- Hf2Mn3Fe (space group R-3m, rhombohedral): GGA-PBEsol average volume per atom 14 Å³/atom
- Cu3IrIn8 (space group Pm-3m, cubic): r²SCAN average volume per atom 21 Å³/atom
- CuZrP2 (space group P4/nmm): r²SCAN average volume per atom 15 Å³/atom
- AsAuF6 (space group Fm-3m, cubic): SevenNet-l3i5 (machine-learned potential) average volume per atom 19 Å³/atom
- BaHgAsF (space group P4/nmm, tetragonal), external pressure of 1.5 GPa: GGA-PBEsol average volume per atom 22 Å³/atom
- In5As2P2Sb (space group P1, triclinic), P1 configuration, 44% heteroatomic pairs: MACE-MPA-0 (machine-learned potential) average volume per atom 29 Å³/atom
- CrO (space group P42/mmc), -1.6% biaxial strain in the (001) plane: GGA-PBEsol average volume per atom 11 Å³/atom
- C3H12GaN (space group R3m, rhombohedral), external pressure of 8 GPa: PET-MAD-S 1.6+D3(BJ) (machine-learned potential) average volume per atom 7 Å³/atom; vs measured: C3H12GaN (R3m) at ambient pressure: volume = 9.78 Å³/atom (150 K, diffraction)
- AlSiO3 (space group P-31m, trigonal), (0001) in-plane biaxial strain of +0.5%: HSE average volume per atom 11 Å³/atom
- Sc3O (space group P6_3/mcm, hexagonal): HSE12s+SOC average volume per atom 18 Å³/atom
- NbRu6Si5 (space group Cmmm, orthorhombic): GGA-PBEsol average volume per atom 13 Å³/atom
- In4TeSe2S (space group P3m1, trigonal): rev-vdW-DF2 average volume per atom 31 Å³/atom
- C8H6N2S6 (space group P21/c), at 1 GPa: PET-OMat-S+D3(BJ) (machine-learned potential) average volume per atom 12 Å³/atom; vs measured: C8H6N2S6 (P21/c) at ambient pressure: volume = 13.60 Å³/atom (150 K, diffraction)
- GaAlBi2 (space group Ama2, orthorhombic): GGA-PBEsol average volume per atom 32 Å³/atom
- SiSeS (space group P-4m2): rev-vdW-DF2 average volume per atom 23 Å³/atom
- BaIrPb (space group P4/nmm), at 2 GPa: GGA-PBEsol average volume per atom 27 Å³/atom